{"formula": "SiSn", "sg": "Cm", "case": "biaxially strained by +1% in the (010) plane", "xc": "PET-OMAD-S (machine-learned potential)", "volume per atom [Å³ per atom]": 27.0}
{"formula": "SnSi₃O₈", "sg": "C2/m", "case": "biaxially strained by +1% in the (010) plane", "xc": "PET-OMat-S (machine-learned potential)", "volume per atom [Å³ per atom]": 9.2}
{"formula": "InGaS₃", "sg": "R3c", "case": "biaxially strained by +3% in the (0001) plane", "xc": "r²SCAN", "a-axis length [Å]": 6.578, "lattice parameter c [Å]": 16.81, "crystal density [g/cc]": 4.440, "average nearest-neighbor distance [Å]": 2.443, "shortest center-to-vertex distance in the Ga coordination polyhedron [Å]": 2.402, "longest Ga bond length in the first coordination shell [Å]": 2.700}
{"formula": "Hf₂TaNbC₄", "sg": "C2/m", "xc": "MACE-MPA-0 (machine-learned potential)", "bulk modulus [GPa]": 320}
{"formula": "TaTi₂VSi₄", "sg": "Pmm2", "case": "lattice fixed to that of HfTi₂VSi₄", "xc": "PBE", "density of states N(E) averaged over approximately EF ± 0.2 eV [states/eV per atom]": 0.658}
{"formula": "Nd₂Fe₁₂P₇", "sg": "P6̄", "experimental value": "a = 9.28, c = 3.705 Å (diffraction)", "xc": "PBE", "a-axis length [Å]": 9.029, "lattice parameter c [Å]": 3.686}
{"formula": "antimony tritelluride", "case": "2D sheet", "xc": "HSE03", "calculated energy gap [eV]": 0.95}
{"formula": "CaFCl", "sg": "P63/mmc", "experimental value": "CaFCl (P4/nmm): volume = 17.23 Å³/atom (diffraction)", "xc": "PET-OMAD-S (machine-learned potential)", "volume per atom [Å³ per atom]": 17.7}